Simulation summary

intermetallic PdAg7 (#225)
functional: r²SCAN
electron-phonon resistivity at 300 K: 2.2 micro-ohm cm

lanthanum gallium fluoride (LaGaF6) (#225)
functional: GGA-PBEsol
remark: without LO-TO splitting
highest phonon wavenumber at q = 0 (without LO–TO splitting): 615 cm^-1

tin sesquisulfide (Sn2S3) (#12)
functional: r²SCAN+rVV10+SOC
volume: 23.1 Å3/atom
experiment: Sn2S3 (Pnma): volume 23.34 Å³/atom (diffraction)

intermetallic TiNiIn5 (#123)
functional: HSE
remark: without LO-TO splitting
highest phonon wavenumber at q = 0 (without LO–TO splitting): 195 cm^-1

lanthanum nickel oxide (LaNiO2) (#123), (100) in-plane biaxial strain of -3%, no out-of-plane cell relaxation
functional: HSE
density of states within about 0.2 eV of the Fermi energy: 0.068 states/eV per atom
spin polarization near E_F: 67.32 %
highest spin moment of any atom: 0.984 μB

manganese iridium cobalt germanide (MnIrCoGe) (#216), at p = 12 GPa
functional: v2-sregTM
calculated E_gap: 0.00 eV

intermetallic YNiRh (#187)
functional: HSE
bulk modulus K: 122 GPa

cesium magnesium iodide (Cs2MgI4) (#139)
functional: LAK
volume: 47.1 Å3/atom

intermetallic ZnCuAl (#40), same cell size and shape as AuCuAl
functional: HSE
calculated E_gap: 0.00 eV

intermetallic MoCo3 (#221)
functional: r²SCAN
volume: 11.3 Å3/atom
experiment: MoCo3 (P63/mmc): volume 11.69 Å³/atom (diffraction)

Sr6Bi3IBr2 (#12)
functional: GGA-PBEsol
directionally averaged hole effective mass (harmonic mean): 0.291 m_0
G_H: 13.04 GPa
Hill-averaged Young's modulus: 32.90 GPa
max. Γ phonon freq. (computed cell): 133.1 cm^-1
E_mix (ref. Sr2BiI and Sr2BiBr, both R-3m): 4.014 meV atom⁻¹
isotropic Poisson ratio (VRH): 0.262

intermetallic HfZrMoRh (#99), at p = 3 GPa
functional: HSE
volume: 17.5 Å3/atom

MnAg2AuS4 (I-42m)
functional: r²SCAN
enthalpy of formation: -0.24 eV/atom

cadmium tin nitride (CdSnN2) (#122), same cell size and shape as CdGeN2
functional: WC
remark: without LO-TO splitting
highest phonon wavenumber at q = 0 (without LO–TO splitting): 777 cm^-1

intermetallic Fe3PtCo2 (#65)
functional: GGA-PBEsol
remark: without LO-TO splitting
highest phonon wavenumber at q = 0 (without LO–TO splitting): 284 cm^-1

MgAg2SnTe4 (I-4)
functional: HSE
calculated E_gap: 1.07 eV